First-principles data

MACE-MPA-0 (machine-learned potential) run on rhombohedral Au3Mo (space group #166) finished: incompressibility = 150 GPa
BEEF-vdW run on HfTh2O3I6 (space group Cm) finished: incompressibility = 31 GPa
PBEsol run on tetragonal CuNa2RbO2 (space group #107) finished: incompressibility = 37 GPa
HSE06 run on ReTiB2 (space group Amm2) finished: incompressibility = 320 GPa
HSE06 run on tetragonal Mo5W2Al (space group #139) finished: incompressibility = 266 GPa
PET-MAD-S 1.6 (machine-learned potential) run on GaAl2NP2 (space group Cm) finished: incompressibility = 107 GPa
PBEsol run on cubic InNi2Nb (space group #225) finished: incompressibility = 187 GPa
PBEsol run on monoclinic BiSc3As4O16 (space group #3) finished: incompressibility = 145 GPa
PET-OMat-S (machine-learned potential) run on orthorhombic B4P2AsSb (space group #38) finished: incompressibility = 129 GPa
PET-MAD-S 1.6 (machine-learned potential) run on Mg4TaNbN6 (space group Cm) finished: incompressibility = 118 GPa
PBEsol run on cubic ordered Mo3Sn0.5Ge0.5 (space group #200) finished: incompressibility = 244 GPa
PET-OMat-S (machine-learned potential) run on orthorhombic V2ZrC (space group #63) finished: incompressibility = 192 GPa
PBEsol run on orthorhombic ordered Cd0.2Mg0.8S0.2Se0.8 (space group #44) finished: incompressibility = 50 GPa
MEAM (force field) run on Co4Mn3Fe (space group Im-3m) finished: incompressibility = 188 GPa
rigid-ion Morse (force field) run on rhombohedral TiMg2GeO6 (space group #146) finished: incompressibility = 176 GPa
PET-OMAD-S+D3(BJ) (machine-learned potential) run on orthorhombic Zn2Mg2CsAs3 (space group #47) finished: incompressibility = 38 GPa
PBEsol run on Rb2Ra2S2O (space group Cm) finished: incompressibility = 16 GPa
PBEsol run on Cd3Zn2SeTe4 (space group R3m) finished: incompressibility = 46 GPa
PET-OMAD-S (machine-learned potential) run on ScAgTiS4 (space group Imma) finished: incompressibility = 81 GPa
SevenNet-0 (machine-learned potential) run on monoclinic CuLa3O6 (space group #10) finished: incompressibility = 108 GPa
PET-OMat-S (machine-learned potential) run on Hf5Co (space group P4/mmm) finished: incompressibility = 106 GPa
PET-OMAD-S (machine-learned potential) run on rhombohedral GaIrCaBa (space group #160) finished: incompressibility = 44 GPa
PET-OMat-S (machine-learned potential) run on tetragonal CdTa8 (space group #139) finished: incompressibility = 170 GPa
HSE06 run on tetragonal CuRhTa2 (space group #123) finished: incompressibility = 209 GPa
PET-OMat-S (machine-learned potential) run on monoclinic ordered Ti5Al0.5Ga0.5 (space group #12) finished: incompressibility = 105 GPa
PBEsol run on rhombohedral NiCo3PdPt (space group #160) finished: incompressibility = 230 GPa
MACE-MPA-0 (machine-learned potential) run on tetragonal Au3PdZr2 (space group #99) finished: incompressibility = 150 GPa
PET-OMat-S (machine-learned potential) run on trigonal Cu2Ag2Sr3P4 (space group #164) finished: incompressibility = 60 GPa
PBEsol run on monoclinic ZrS2 (space group #11) finished: incompressibility = 81 GPa [experiment: ZrS2 (P-3m1): bulk modulus = 32.7 GPa (powder, synchrotron XRD without pressure medium)]
PBEsol run on tetragonal LuYLi2S4 (space group #119) finished: incompressibility = 61 GPa
PET-OMat-S (machine-learned potential) run on hexagonal Al3AgZr3Si2 (space group #189) finished: incompressibility = 120 GPa
PET-OMAD-S (machine-learned potential) run on orthorhombic Al3Mo3Nb2TaTi3 (space group #35) finished: incompressibility = 154 GPa